Benchmark for smirnite (Bi2O2(TeO3))

Static dielectric constant
- calculated, DFT (r2SCAN): 31.7
- calculated, PBE0: 27.9
- calculated, r²SCAN+D4: 30.8
- calculated, r²SCAN+rVV10: 31.3
- calculated, r²SCAN and r²SCAN+rVV10: 31.3
- calculated, r²SCANh: 28.7
- lab: 70 (single crystal, along b, 295 K, AC dielectric measurement)
- lab: 62 (single crystal, along a, 295 K, AC dielectric measurement)

Band gap
- calculated, r²SCAN+D4: 2.59 eV
- calculated, DFT (r2SCAN): 2.72 eV
- calculated, HSE06+D3: 3.16 eV
- calculated, HSEsol: 3.22 eV
- calculated, GW (G0W0@r²SCAN): 3.60 eV
- calculated, r²SCANh: 3.39 eV
- calculated, an optimally tuned hybrid with spin-orbit coupling: 3.41 eV
- calculated, G0W0 with spin-orbit coupling: 3.53 eV
- calculated, hybrid DFT (HSE06): 3.22 eV
- calculated, PBE0: 4.28 eV
- calculated, QSGW: 4.50 eV
- calculated, HSE06 with spin-orbit coupling: 3.06 eV
- calculated, DD-r²SCANH with spin-orbit coupling: 3.63 eV
- calculated, r²SCAN+rVV10: 2.48 eV
- lab: 3.21 eV

Density
- calculated, r²SCAN+rVV10: 7.97 g/cm³
- calculated, r²SCANh: 7.79 g/cm³
- calculated, PBE0: 7.65 g/cm³
- calculated, r²SCAN+D4: 7.9 g/cm³
- calculated, DFT (r2SCAN): 7.75 g/cm³
- calculated, hybrid DFT (HSE06): 7.63 g/cm³
- calculated, HSE06+D3: 8.13 g/cm³
- calculated, HSEsol: 8.04 g/cm³
- lab: 7.78 g/cm³ (smirnite, specific gravity)

Volume
- calculated, r²SCANh: 16.67 Å³/atom
- calculated, r²SCAN+D4: 16.44 Å³/atom
- calculated, HSE06+D3: 15.98 Å³/atom
- calculated, DFT (r2SCAN): 16.75 Å³/atom
- calculated, HSEsol: 16.14 Å³/atom
- calculated, r²SCAN+rVV10: 16.3 Å³/atom
- calculated, PBE0: 16.96 Å³/atom
- calculated, hybrid DFT (HSE06): 17.02 Å³/atom
- lab: 16.48 Å³/atom (diffraction)